The $\mathrm{Na_{i}}$ defect in scandium carbodiimide (Sc$_{2}$(CN$_{2}$)$_{3}$) in R$\bar{3}$c was studied in r2SCAN meta-GGA, where its effective volume of one added sodium atom equals -0.3 Å^3 and its Δμ$_{tot}$ of the cell upon incorporation of a single Na atom equals 0.99 μB.
CoTh$_{2}$N$_{3}$ in Immm was studied in r2SCAN meta-GGA, where its shear modulus of elasticity equals 105 GPa and its Young's modulus equals 270 GPa.
NbPdTe$_{2}$ in P2$_{1}$/c was studied in r2SCAN+rVV10, where its barrier height for layer gliding equals 5.31 meV Å⁻² and its sliding energy barrier (higher value if there are two interlayer gaps) equals 5.31 meV Å⁻².
Within r2SCAN+rVV10, La$_{2}$GaSb$_{4}$ in P$\bar{4}$m2 (remark: another defect is cheaper) is found to have a minimum swap energy ΔE$_{swap}$ over pairs of unlike atoms of 1.97 eV.
Within r2SCAN+rVV10, La3PdCl3 in I4132 is found to have an average volume per atom of 29.9 A^3/atom.
Sc$_{5}$GaS$_{4}$ in I4/m was studied in r2SCAN meta-GGA, where its bulk modulus B equals 95 GPa.
Within r2SCAN meta-GGA, B2 iron rhodium is found to have a shear modulus of elasticity of 86 GPa and a Young's modulus of 229 GPa. As measured, it has a Young's modulus of 170 GPa (measured Young's modulus).
The (201) face of Mg$_{2}$Pd$_{5}$Cu in Pbam was studied in r2SCAN meta-GGA, where its adsorption energy of the undissociated H$_{2}$ molecule with the r²SCAN meta-GGA equals -0.38 eV.
Sb at infinite dilution in Zr$_{5}$C$_{4}$ in R$\bar{3}$m was studied in DFT (PBEsol), where its solution energy of Sb on the C site equals 1.95 eV, its C-site substitutional solution enthalpy of Sb at solute saturation equals 3.78 eV and its change in supercell volume on replacing one carbon atom with antimony equals 16.7 Å^3.
SrCd$_{3}$O$_{4}$ in C2/m was studied in HSE06 hybrid DFT, where its formation energy from the elements equals -1.46 eV/atom.
Within HSE06 hybrid DFT, La3BeScS7 in P63 is found to have a calculated smallest valence-to-conduction band separation at the same k-point of 1.99 eV and a calculated band gap including spin-orbit coupling of 1.92 eV.
The (101) face of Cu$_{2}$GeTeSe$_{2}$ in Imm2 was studied in r2SCAN meta-GGA (remark: on the TeSe2 side of (101), next to Se and Te), where its r²SCAN barrier height E$_{b}$ for dissociative chemisorption of gaseous H$_{2}$ equals 1.2 eV, its r2SCAN TS energy for H$_{2}$ dissociation relative to the gas-phase molecule and clean surface equals 1.20 eV and its r2SCAN energy of H$_{2}$ fragments coadsorbed on neighboring sites equals 0.61 eV.
Ruddlesden-Popper K$_{3}$Zn$_{2}$F$_{7}$ was studied in r2SCAN+rVV10, where its shear modulus of elasticity equals 29 GPa and its Young's modulus equals 76 GPa.
Within r2SCAN meta-GGA, orthorhombic indium molybdate is found to have an energy to create one oxygen vacancy on a crystal facet of 4.06 eV.
Nd$_{3}$AgSiS$_{7}$ in P6$_{3}$ was studied in HSE06 hybrid DFT (remark: 4f levels left out), where its calculated electronic band gap equals 2.59 eV.
Tb2(CN2)3 in C2/m was studied in r2SCAN meta-GGA, where its average volume per atom equals 12.9 A^3/atom.
Within r2SCAN+rVV10, the (331) face of ZnBe$_{3}$Te$_{4}$ in P$\bar{4}$3m is found to have a surface formation energy of 0.67 J m-2.
In$_{2}$TeSe in R3m was studied in r2SCAN meta-GGA, where its r2SCAN high-frequency relative permittivity equals 7.50.
Within r2SCAN meta-GGA, MnFe$_{2}$Ga$_{3}$ in Cmmm is found to have a site magnetic moment (max.) of 3.28 μB, a magnetisation μ$_{0M}$ of 0.00 T, an absolute spin polarisation at the Fermi level of 0.00 % and a FM stabilisation energy against the most favourable competing order of -103 meV per magnetic atom.
A neutral O vacancy in La4Ni3O10 in I4/mmm (O-rich) was studied in r2SCAN meta-GGA, where its ΔE$_{f}$ equals 2.08 eV.
Within r2SCAN meta-GGA, lead diselenide (PbSe$_{2}$) in I4/mcm is found to have an average volume per atom of 27.3 A^3/atom.
PbHf15O32 in Im-3m was studied in r2SCAN meta-GGA, where its average volume per atom equals 10.8 A^3/atom.
The (010) surface of V5SiC2 in Immm was studied in r2SCAN meta-GGA, where its work function Φ equals 3.42 eV.
Y$_{4}$ZrN$_{5}$ in I4/m was studied in r2SCAN meta-GGA (remark: 100% if the elements aren't told apart), where its relative area of the most exposed facet family in the Wulff construction equals 66 %.
LiNbO3-type ZnSnO3 in R3c was studied in r2SCAN+rVV10, where its interband spacing to the next-higher band at the electron band edge equals 4.48 eV, its smallest energy separation to the next band among states near the valence band maximum equals 0.00 eV, its effective hole mass m$_{h}$* along the direction of smallest mass equals 2.76 m₀, its maximum eigenvalue of the hole effective-mass tensor equals 6.23 m₀, its absolute VBM offset between spin channels equals 0.00 eV and its energy separation between the highest and second-highest valence bands at the VBM k-point equals 0.00 eV.
Within r2SCAN+rVV10, the (201) face of MnNbSe$_{5}$ in P2$_{1}$/m is found to have a work function Φ of 4.88 eV.
Within an optimally tuned hybrid (PBE-based), NaSbSe2 in R-3m is found to have a tuned short-range exact-exchange admixture of 22.9 % and a ⟨r²⟩ − ⟨r⟩² of the Wannier function used for tuning of 3.76 Å².
PtGaO4 in I41md was studied in HSE06 with spin-orbit coupling where it matters, at 300 K (remark: without spin-orbit coupling), where its conduction-band DOS effective mass from HSE06 equals 1.11 m₀.
Within rev-vdW-DF2, the (001) face of TiBiH in P4/nmm is found to have a work function Φ of 4.28 eV.
Within r2SCAN meta-GGA, Cu at infinite dilution in HfRhSi in Pnma is found to have a solution energy of Cu of -0.20 eV, a ΔH$_{sol}$(Cu) at saturation of 0.00 eV, a Cu solute misfit volume ΔV of -1.5 Å^3 and a ΔH$_{sol}$(saturation) − ΔH$_{sol}$(elemental reference) of 0.20 eV.
Mg$_{7}$MoO$_{4}$(O$_{2}$)$_{6}$ in P1 was studied in HSE06 hybrid DFT, where its calculated electronic band gap equals 1.64 eV.
MgAl$_{2}$GeN$_{4}$ in I$\bar{4}$2m was studied in DFT (PBEsol), where its calculated smallest valence-to-conduction band separation at the same k-point equals 3.28 eV.